DFT results

TiSnSe4 (space group P-3m1), +1% biaxial strain in the (0001) plane
functional: PBE+D3(BJ)
volume: 23.4 Å³/atom

monoclinic Hf4AlSiC2 (space group Pm, monoclinic), at 20 GPa
functional: CHGNet 0.3.0 (machine-learned potential)
volume: 14.3 Å³/atom

cubic double perovskite Sr2GaTaO6, +2% biaxial strain in the (110) plane
functional: PET-OMat-S (machine-learned potential)
volume: 13.1 Å³/atom
measured: unstrained Sr2GaTaO6 (I4/m): volume = 12.27 Å³/atom (298 K, diffraction)

KScSn2O6 (space group Amm2), at 16 GPa
functional: LDA
volume: 11.8 Å³/atom

tetragonal IrCuAl4 (space group P4/mmm, tetragonal)
functional: PET-OMAD-S (machine-learned potential)
volume: 16.5 Å³/atom

In3AlP4 (space group R3m)
functional: GFN1-xTB (tight binding)
volume: 25.1 Å³/atom

Ni6Ge2P (space group P-62m), -1% biaxial strain in the (0001) plane
functional: SevenNet-l3i5 (machine-learned potential)
volume: 11.7 Å³/atom

Co2NiSi6 (space group P-3m1), -1.2% biaxial strain in the (0001) plane
functional: PBEsol
volume: 12.4 Å³/atom

rhombohedral ScB4N5 (space group R3m, rhombohedral)
functional: r2SCAN
volume: 7.2 Å³/atom

monoclinic In7AlP2As6 (space group Pm, monoclinic), at 6 GPa
functional: PBE
volume: 25.5 Å³/atom

trigonal HfSTe (space group P-3m1, trigonal)
functional: vdW-DF
volume: 29.0 Å³/atom

cubic In2O (space group Pn-3m, cubic)
functional: PET-OMAD-S (machine-learned potential)
volume: 21.4 Å³/atom

monoclinic CuFeSe2O8 (space group C2/m, monoclinic)
functional: PBE+U
volume: 13.1 Å³/atom

rhombohedral AlGa3O6 (space group R3, rhombohedral), +1.5% biaxial strain in the (0001) plane
functional: PBE
volume: 10.0 Å³/atom

HfZr2Ti2N5 (space group I4/mmm), +1.2% biaxial strain in the (110) plane
functional: PBE
volume: 11.4 Å³/atom

beta-quartz SiO2, -0.5% uniaxial strain along [0001]
functional: PBE
volume: 14.0 Å³/atom
measured: unstrained SiO2 (P6222): volume = 13.23 Å³/atom (diffraction)

Nb2WMo (space group Pmm2), +1% biaxial strain in the (001) plane
functional: MACE-MPA-0 (machine-learned potential)
volume: 17.1 Å³/atom

orthorhombic TaNb3As2Bi2 (space group Pmm2, orthorhombic)
functional: PBEsol
volume: 19.8 Å³/atom

orthorhombic TiNbSi4 (space group F222, orthorhombic), -1.6% uniaxial strain along [100]
functional: PBEsol
volume: 13.9 Å³/atom

hexagonal HfC (space group P63/mmc, hexagonal), started as NiAs type
functional: r2SCAN
volume: 13.3 Å³/atom

MoSSe (space group Cm), at 2 GPa
functional: GFN1-xTB (tight binding)
remark: doubtful: it relaxed to a cell whose proportions differ from the given one's by over 8%
volume: 18.3 Å³/atom

orthorhombic MnFeCo3Pd3 (space group Pmmm, orthorhombic)
functional: PET-OMat-S (machine-learned potential)
volume: 13.1 Å³/atom

face-centered cubic Pd
functional: LDA
volume: 14.2 Å³/atom
measured: volume = 14.75 Å³/atom (diffraction)

zinc blende InBi
functional: PET-OMat-S (machine-learned potential)
volume: 40.4 Å³/atom
measured: InBi (P4/nmm): volume = 29.88 Å³/atom (diffraction)